DFT results

GGA-PBEsol predicts that MnCu4S5 (I-4) has an electronic density of states near the Fermi level (within about 0.2 eV) of 0.434 states/eV per atom, a DOS spin polarization near E_F of 41.74 % and a largest single-site spin moment (m_max) of 1.561 Bohr magnetons.
LDA gives cubic titanium nickel boride (Ti₂Ni₆B) (Fm3̄m, no. 225) an electronic density of states near the Fermi level (within about 0.2 eV) of 1.393 states/eV per atom.
r²SCAN+D3(BJ) predicts that trigonal hafnium zirconium tantalum telluride (HfZrTaTe₆) (P3m1, no. 156) has an electronic density of states near the Fermi level (within about 0.2 eV) of 0.402 states/eV per atom.
vdW-DF-cx predicts that Zr3SnSi (Cmmm) has an electronic density of states near the Fermi level (within about 0.2 eV) of 0.790 states/eV per atom.
r²SCAN gives rhombohedral zirconium oxide (Zr₃O) (R3̄c, no. 167) (ε_[112̄0] = +0.75%, uniaxial) an electronic density of states near the Fermi level (within about 0.2 eV) of 0.380 states/eV per atom, a strain energy of 0.463 meV atom⁻¹ and a uniaxial stress σ (positive in tension) of 1.074 GPa.
r²SCAN+D4 gives trigonal GaTlSTe (P3m1, no. 156) an electronic density of states near the Fermi level (within about 0.2 eV) of 0.084 states/eV per atom.
LDA (VWN) gives tetragonal intermetallic VCu (P4/mmm, no. 123) an electronic density of states near the Fermi level (within about 0.2 eV) of 1.210 states/eV per atom and a Fermi velocity averaged over the Fermi surface of 3.776 10⁵ m/s.
GGA-PBEsol predicts that trigonal Al₃InN₃As (P3m1, no. 156) has an electronic density of states near the Fermi level (within about 0.2 eV) of 0.139 states/eV per atom.
WC gives rhombohedral intermetallic Sc₄Co₂NiZn (R3̄m, no. 166) (ε_[11̄00] = +3%, uniaxial) an electronic density of states near the Fermi level (within about 0.2 eV) of 0.722 states/eV per atom.
AM05 predicts that monoclinic intermetallic NiCo₂CuSn₄ (C2/m, no. 12) has an electronic density of states near the Fermi level (within about 0.2 eV) of 0.643 states/eV per atom.
mBEEF predicts that Hf2OCl5 (I4/mmm) (+1% biaxial strain in the (001) plane) has an electronic density of states near the Fermi level (within about 0.2 eV) of 0.344 states/eV per atom.
HSE06 gives rock-salt GaTe (ε_[001] = +1.5%, uniaxial) an electronic density of states near the Fermi level (within about 0.2 eV) of 0.380 states/eV per atom, a Fermi velocity averaged over the Fermi surface of 11.41 10⁵ m/s, a strain energy of -1.253 meV atom⁻¹ and a uniaxial stress σ (positive in tension) of -0.987 GPa.
OFR2 predicts that orthorhombic lead palladium oxide (Pb₂Pd₃O₅) (Cmmm, no. 65) (external pressure of 15 GPa) (remark: doubtful) has an electronic density of states near the Fermi level (within about 0.2 eV) of 0.534 states/eV per atom.
GGA-PBEsol predicts that tetragonal intermetallic NbFe₂Ni₅ (I4/mmm, no. 139) has an electronic density of states near the Fermi level (within about 0.2 eV) of 0.843 states/eV per atom, a DOS spin polarization near E_F of -66.56 %, a G_H of 93.15 GPa, a Young's modulus (Voigt–Reuss–Hill average) of 244.4 GPa, a single-crystal elastic constant C11 of 366.9 GPa and a single-crystal elastic constant C12 of 95.69 GPa.
OFR2 predicts that tetragonal intermetallic CoPt₅ (P4/mmm, no. 123) has an electronic density of states near the Fermi level (within about 0.2 eV) of 1.434 states/eV per atom, a DOS spin polarization near E_F of -8.29 % and a largest single-site spin moment (m_max) of 2.014 Bohr magnetons.
LDA predicts that monoclinic sodium gallium arsenide (NaGaAs) (C2/m, no. 12) has an electronic density of states near the Fermi level (within about 0.2 eV) of 0.098 states/eV per atom.
r²SCAN predicts that Co2RuPd (P21/m) has an electronic density of states near the Fermi level (within about 0.2 eV) of 1.030 states/eV per atom, a DOS spin polarization near E_F of -19.00 % and a largest single-site spin moment (m_max) of 2.089 Bohr magnetons.
r²SCAN+rVV10 gives MoZrVS6 (P3m1) an electronic density of states near the Fermi level (within about 0.2 eV) of 0.311 states/eV per atom, a DOS spin polarization near E_F of 50.87 % and a largest single-site spin moment (m_max) of 1.278 Bohr magnetons.
GGA-PBEsol gives tetragonal Fe₂CrCSn (P4/mmm, no. 123) ((001) in-plane biaxial strain of -1%) an electronic density of states near the Fermi level (within about 0.2 eV) of 0.930 states/eV per atom, a DOS spin polarization near E_F of -15.17 %, a largest single-site spin moment (m_max) of 1.226 Bohr magnetons, a M_orb for the most magnetic atomic species of 0.011 Bohr magnetons, a strain energy of 2.919 meV atom⁻¹ and an average in-plane stress (tensile positive) of -4.359 GPa.
r²SCAN predicts that ZrNbSi2Bi2 (P4mm) has an electronic density of states near the Fermi level (within about 0.2 eV) of 0.307 states/eV per atom, a G_H of 77.49 GPa, a Young's modulus (Voigt–Reuss–Hill average) of 187.9 GPa, a single-crystal elastic constant C11 of 191.3 GPa, a single-crystal elastic constant C12 of 70.44 GPa and a single-crystal elastic constant C13 of 73.26 GPa.
r²SCAN+rVV10 predicts that monoclinic MoSnSSe₃ (Pm, no. 6) (remark: doubtful: the average over energy may be far from the value at the Fermi level itself, and can even change the other way) has an electronic density of states near the Fermi level (within about 0.2 eV) of 0.308 states/eV per atom.
r²SCAN-L predicts that orthorhombic intermetallic MnFe₅Pd₂ (Pmmm, no. 47) has an electronic density of states near the Fermi level (within about 0.2 eV) of 0.708 states/eV per atom, a DOS spin polarization near E_F of -61.79 % and a largest single-site spin moment (m_max) of 3.711 Bohr magnetons.
HSE06 gives tetragonal intermetallic VFe₂Al (P4/mmm, no. 123) an electronic density of states near the Fermi level (within about 0.2 eV) of 0.127 states/eV per atom.
TM gives CaMn2P2 (I4/mmm) (-0.5% biaxial strain in the (001) plane) an electronic density of states near the Fermi level (within about 0.2 eV) of 0.613 states/eV per atom, a DOS spin polarization near E_F of -43.46 % and a largest single-site spin moment (m_max) of 1.317 Bohr magnetons. Experimentally, unstrained CaMn2P2 (P-3m1) has an ordered moment of 4.2 μB (single crystal, for Mn, 6 K, single-crystal neutron diffraction).